Simulation summary

| Crystal | Symmetry | measured | Theory | Remark | Result |
|---|---|---|---|---|---|
| Co3Ni | Pm-3n | - | r2SCAN meta-GGA | - | max. atomic moment 1.98 μ_B; spontaneous magnetization 1.65 T; modulus of the electron spin polarization P(E_F) 74 %; energetic preference for ferromagnetism over the lowest-lying alternative ordering 161 meV per magnetic atom |
| LiAg2CeF6 | Fm-3m | - | HSE06 hybrid DFT | the magnetic order is undecided | max. atomic moment 0.90 μ_B; spontaneous magnetization 0.08 T; energetic preference for ferromagnetism over the lowest-lying alternative ordering 0.0 meV per magnetic atom |
| TcSbAs23Te23Se24 | P1 | - | r2SCAN+rVV10 | - | max. atomic moment 1.72 μ_B; spontaneous magnetization 0.00 T; energetic preference for ferromagnetism over the lowest-lying alternative ordering -4 meV per magnetic atom |
| CrMoN2 | P63/mmc | - | r2SCAN meta-GGA | - | max. atomic moment 2.63 μ_B; spontaneous magnetization 0.00 T; modulus of the electron spin polarization P(E_F) 0.00 %; energetic preference for ferromagnetism over the lowest-lying alternative ordering -136 meV per magnetic atom |
| CsBa7Ir12O36(O2) | P1 | - | r2SCAN meta-GGA | the magnetic order is undecided | max. atomic moment 0.47 μ_B; spontaneous magnetization 0.00 T; modulus of the electron spin polarization P(E_F) 0.00 % |
| Lu2Rh2O7 pyrochlore | - | - | r2SCAN meta-GGA | - | max. atomic moment 0.55 μ_B; spontaneous magnetization 0.19 T; modulus of the electron spin polarization P(E_F) 100 %; energetic preference for ferromagnetism over the lowest-lying alternative ordering 12.8 meV per magnetic atom |
| CsMn6Ni4As2 | I4/mmm | - | r2SCAN meta-GGA | the magnetic order is undecided | max. atomic moment 3.73 μ_B; spontaneous magnetization 1.31 T; modulus of the electron spin polarization P(E_F) 37 %; energetic preference for ferromagnetism over the lowest-lying alternative ordering 0.0 meV per magnetic atom |
| Mn3Bi2S2 | I213 | - | r2SCAN meta-GGA | - | max. atomic moment 3.70 μ_B; spontaneous magnetization 0.82 T; modulus of the electron spin polarization P(E_F) 96 %; energetic preference for ferromagnetism over the lowest-lying alternative ordering 73 meV per magnetic atom |
| Mn13Si3 | P4mm | - | r2SCAN meta-GGA | the magnetic order is undecided | max. atomic moment 3.63 μ_B; spontaneous magnetization 0.00 T; modulus of the electron spin polarization P(E_F) 0.00 % |
| CoPd | P4/nmm | CoPd (alloy, Fm-3m): saturation moment per atom 1.165 μB (magnetic induction); CoPd (phase not stated): ordered moment 1.97 μB (for Co, neutron diffraction) | r2SCAN meta-GGA | - | max. atomic moment 2.09 μ_B; spontaneous magnetization 1.00 T; modulus of the electron spin polarization P(E_F) 57 %; energetic preference for ferromagnetism over the lowest-lying alternative ordering 17 meV per magnetic atom |
| Gd2NH3 | Pn-3m | - | HSE06 hybrid DFT | the magnetic order is undecided | max. atomic moment 6.88 μ_B; spontaneous magnetization 0.00 T |
| Ti4Mo3Co | R-3m | - | r2SCAN meta-GGA | - | max. atomic moment 0.80 μ_B; spontaneous magnetization 0.00 T; modulus of the electron spin polarization P(E_F) 0.00 %; energetic preference for ferromagnetism over the lowest-lying alternative ordering -4 meV per magnetic atom |
| copper(III) fluoride | Fd-3m | - | r2SCAN meta-GGA | - | max. atomic moment 1.16 μ_B; spontaneous magnetization 0.00 T; energetic preference for ferromagnetism over the lowest-lying alternative ordering -111 meV per magnetic atom |
| InTi2OTe2 | P4/mmm | - | r2SCAN meta-GGA | - | max. atomic moment 0.66 μ_B; spontaneous magnetization 0.00 T; modulus of the electron spin polarization P(E_F) 0.00 %; energetic preference for ferromagnetism over the lowest-lying alternative ordering -53 meV per magnetic atom |
| copper metavanadate | P-1 | ordered moment 0.7 μB (triclinic, for Cu, 0 K, powder neutron diffraction with NMR extrapolation) | HSE06 hybrid DFT | the magnetic order is undecided | max. atomic moment 0.76 μ_B; spontaneous magnetization 0.10 T |
| CrSnNbO6 | P42nm | - | r2SCAN meta-GGA | - | max. atomic moment 2.41 μ_B; spontaneous magnetization 0.00 T; energetic preference for ferromagnetism over the lowest-lying alternative ordering -4 meV per magnetic atom |
| FeAl31O48 | P1 | - | r2SCAN meta-GGA | the magnetic order is undecided | max. atomic moment 3.87 μ_B; spontaneous magnetization 0.09 T; energetic preference for ferromagnetism over the lowest-lying alternative ordering 0.0 meV per magnetic atom |
| Co2Fe2O3N | Cmm2 | - | r2SCAN meta-GGA | - | max. atomic moment 3.29 μ_B; spontaneous magnetization 0.00 T; energetic preference for ferromagnetism over the lowest-lying alternative ordering -259 meV per magnetic atom |
| Sr3Ni4 | P31m | - | r2SCAN+rVV10 | the magnetic order is undecided | max. atomic moment 0.46 μ_B; spontaneous magnetization 0.05 T; modulus of the electron spin polarization P(E_F) 34 %; energetic preference for ferromagnetism over the lowest-lying alternative ordering 1 meV per magnetic atom |
| Sr2CoAlO6 | Fm-3m | - | r2SCAN meta-GGA | - | max. atomic moment 0.96 μ_B; spontaneous magnetization 0.22 T; modulus of the electron spin polarization P(E_F) 100 %; energetic preference for ferromagnetism over the lowest-lying alternative ordering 51 meV per magnetic atom |
| MnPt | Pnma | MnPt (P4/mmm): ordered moment 4.3 μB (powder, for Mn, 295 K, neutron diffraction) | r2SCAN meta-GGA | - | max. atomic moment 4.00 μ_B; spontaneous magnetization 0.00 T; modulus of the electron spin polarization P(E_F) 0.00 %; energetic preference for ferromagnetism over the lowest-lying alternative ordering -194 meV per magnetic atom |
| Co2NiIr | Cmcm | - | r2SCAN meta-GGA | - | max. atomic moment 2.08 μ_B; spontaneous magnetization 1.38 T; modulus of the electron spin polarization P(E_F) 29 %; energetic preference for ferromagnetism over the lowest-lying alternative ordering 95 meV per magnetic atom |
| Hf4Ge7MoF32 | Pm | - | r2SCAN+rVV10 | the magnetic order is undecided | max. atomic moment 2.19 μ_B; spontaneous magnetization 0.07 T; energetic preference for ferromagnetism over the lowest-lying alternative ordering 0.0 meV per magnetic atom |
| FeIr2Ga2Al | P4/nmm | - | r2SCAN meta-GGA | the magnetic order is undecided | max. atomic moment 2.65 μ_B; spontaneous magnetization 0.38 T; modulus of the electron spin polarization P(E_F) 12 %; energetic preference for ferromagnetism over the lowest-lying alternative ordering 3 meV per magnetic atom |